Simulation summary

- HfCoNiSi₂ (#12), Ga(Si) (next to 3 Co, 1 Ni and 1 Si), 1 in every 12 substituted: r2SCAN lattice constant a 10.37 Å, b lattice parameter 3.705 Å, c 7.411 Å, average distance from the impurity site to the 5 nearest atoms 2.319 Å, ΔV/V (per-atom volumes) 0.730 %
- BaHfNi₄Al₆ (#191), Co(Ni) (site 1 of 2), 1 in every 12 substituted: PBEsol lattice constant a 5.266 Å, c 7.933 Å, average distance from the impurity site to the 6 nearest atoms 2.530 Å, ΔV/V (per-atom volumes) -0.169 %
- GaAlNAs (#156), Si(Ga) (4-fold site), 1 in every 8 substituted: PBEsol lattice constant a 3.564 Å, c 11.77 Å, average distance from the impurity site to the 4 nearest atoms 2.295 Å, ΔV/V (per-atom volumes) -0.226 %
- rocksalt muriate of potash: PBE lattice constant a 6.382 Å, ρ_calc 1.905 g/cm3, average nearest-neighbor distance 3.191 Å, average nearest-neighbor distance around K (CN = 6) 3.191 Å; vs measured: a = 6.277 Å (sylvite), density 2 g/cm³ (sylvite, specific gravity, rounded)
- CrGeTe₂, (10-10) surface slab, roughly 11 angstroms thick, using the ordered phase's crystallographic axes: PBE lattice constant a 4.162 Å, b lattice parameter 6.795 Å, average nearest-neighbor distance 2.825 Å, separation of the outermost nuclei along the surface normal 9.795 Å
- Zr₂CAl MAX phase: PBEsol lattice constant a 3.289 Å, c 14.52 Å, ρ_calc 5.406 g/cm3, average nearest-neighbor distance 2.467 Å, shortest nearest-neighbor distance 2.276 Å; vs measured: a = 3.32, c = 14.56 Å, density 5.3 g/cm³ (theoretical density from lattice parameters)
- MgCd₂Zn₃O₆ (#8): r2SCAN lattice constant a 12.38 Å, b lattice parameter 3.339 Å, c 7.937 Å
- TiSnO4 (I-4m2): LDA lattice constant a 3.815 Å, c 10.22 Å
- Ti₆NbN₇ (#166), C(N) (site 1 of 4), C doping level: 14.3%: PBE lattice constant a 3.030 Å, c 51.99 Å, average distance from the impurity site to the 6 nearest atoms 2.153 Å, ΔV/V (per-atom volumes) 0.909 %
- ordered W₀.₅Mo₀.₅S₂ (#187), Bi(W), 1 in every 4 substituted: PBE+D3(BJ) lattice constant a 3.258 Å, c 11.92 Å, average distance from the impurity site to the 6 nearest atoms 2.620 Å, ΔV/V (per-atom volumes) 5.338 %
- MnCo₄Ni₃ (#115): PBEsol lattice constant a 3.506 Å, c 6.904 Å
- RuCo5 (C2/m): PBEsol lattice constant a 12.93 Å, b lattice parameter 2.493 Å, c 4.323 Å, ρ_calc 10.01 g/cm3, average nearest-neighbor distance 2.447 Å, β (conventional cell) 109.5 deg
- ordered W₀.₅Mo₀.₅S₀.₅Te₁.₅ (#156), Ta(Mo), 1 in every 4 substituted: rev-vdW-DF2 lattice constant a 3.466 Å, c 13.55 Å, average distance from the impurity site to the 6 nearest atoms 2.628 Å, ΔV/V (per-atom volumes) 0.941 %
- CuAu-ordered copper indium disulfide: PBEsol lattice constant a 3.904 Å, c 5.451 Å; vs measured: a = 3.932, c = 5.498 Å (single crystal, single-crystal X-ray diffraction)
- Co₂PtSi₆ (#164): PBEsol lattice constant a 3.797 Å, c 9.773 Å, ρ_calc 6.552 g/cm3, average nearest-neighbor distance 2.292 Å, shortest nearest-neighbor distance 2.239 Å
- InGaAl₄N₆ (#156), Sc(Al) (site 3 of 4), 1 in every 16 substituted: PBE lattice constant a 3.229 Å, c 15.73 Å, average distance from the impurity site to the 4 nearest atoms 2.063 Å, ΔV/V (per-atom volumes) 1.377 %
- B1 lithium chloride: PBE lattice constant a 5.142 Å; vs measured: a = 5.14 Å (NaCl structure, 298 K)
- wurtzite ZnS (P63mc), P substituting for S, 25% P: PBE lattice constant a 3.798 Å, c 6.464 Å, average distance from the impurity site to the 4 nearest atoms 2.393 Å, ΔV/V (per-atom volumes) -0.090 %
- Hf5CN4 (Immm), Cl substituting for N (site 2 of 2), 25% Cl: PBEsol lattice constant a 3.247 Å, b lattice parameter 4.401 Å, c 20.77 Å, average distance from the impurity site to the 6 nearest atoms 2.957 Å, ΔV/V (per-atom volumes) 29.03 %
- ordered W₀.₅Mo₀.₅Se₂ (#59): PBE+D3(BJ) lattice constant a 3.277 Å, b lattice parameter 12.74 Å, c 5.677 Å, ρ_calc 8.347 g/cm3, average nearest-neighbor distance 2.529 Å, mean interlayer distance 6.369 Å
- Li₃Cl₂Br (#12), S(Br), 1 in every 5 substituted: r2SCAN lattice constant a 6.359 Å, b lattice parameter 11.19 Å, c 3.610 Å, average distance from the impurity site to the 6 nearest atoms 2.613 Å, ΔV/V (per-atom volumes) -0.944 %
- GeSiN₂O (#4), B(Si), B doping level: 25%: PBEsol lattice constant a 5.297 Å, b lattice parameter 4.926 Å, c 5.328 Å, average distance from the impurity site to the 4 nearest atoms 1.552 Å, ΔV/V (per-atom volumes) -3.940 %
- LaGaAl, (100) surface slab, roughly 13 angstroms thick, using the ordered phase's crystallographic axes: PBE lattice constant a 4.325 Å, b lattice parameter 7.643 Å, average nearest-neighbor distance 2.847 Å, separation of the outermost nuclei along the surface normal 10.89 Å
- Li₄MoCrO₈ (#38): PBEsol lattice constant a 6.291 Å, b lattice parameter 5.807 Å, c 8.540 Å